DFT results

With DFT (PBEsol), we obtain for Ba2Sr2AsSbCl2 (P2/m) a calculated band gap of 0.74 eV.
With HSE12s, we obtain for copper tantalum selenide (Cu$_3$TaSe$_4$) (#215) (fixed Cu$_3$AsSe$_4$ cell) a calculated band gap of 1.28 eV. Measurements on unstrained Cu3TaSe4 (P-43m) find a band gap of 2.43 eV (powder, optical absorption).
Calculations on tetragonal silicon disulfide (#122) with hybrid DFT (HSE06) yield a calculated band gap of 4.22 eV.
With DFT (r2SCAN), we obtain for Al$_7$AsP$_6$ (#160) a calculated band gap of 1.63 eV.
Calculations on Ga2Sc2AlN5 (R3m) with hybrid DFT (HSE06) yield a calculated band gap of 1.87 eV.
Calculations on CsLaTe$_2$ (#160) with revTPSS yield a calculated band gap of 1.81 eV.
With vdW-DF3-opt2, we obtain for magnesium nitride (Mg$_3$N$_2$) (#194) a calculated band gap of 1.46 eV. Experiment gives Mg3N2 (Ia-3) a band gap of 2.8 eV.
Calculations on ScSnTe (P4/nmm) (at 2 GPa) with r²SCAN-L yield a calculated band gap of 0.00 eV.
Calculations on BaLu$_2$O$_4$ (#63) with DD-PBE0 yield a calculated band gap of 5.10 eV.
With TPSSh, we obtain for Ca$_3$F$_3$N (#221) a calculated band gap of 3.15 eV.
With hybrid DFT (HSE06), we obtain for S$_8$SnSr$_6$ (#225) (fixed Ca$_6$SnS$_8$ cell) a calculated band gap of 1.98 eV.
With RS-DDH, we obtain for ordered FrMnBr$_{0.5}$Cl$_{2.5}$ (#38) (remark: not the ground state) a calculated band gap of 5.65 eV.
With r²SCAN0+SOC, we obtain for BeAg2GeS4 (I-4) (+2.25% shear strain between [110] and [001]) a calculated band gap of 3.62 eV.
Calculations on magnesium sulphide (MgS) (#136) with r²SCAN+SOC yield a calculated band gap of 4.06 eV.
Calculations on CuAl5 (P2/m) (on the lattice of AgAl5) with DFT (LDA) yield a calculated band gap of 0.00 eV.
With hybrid DFT (HSE06), we obtain for Mg$_2$PtSrZn (#107) a calculated band gap of 0.00 eV.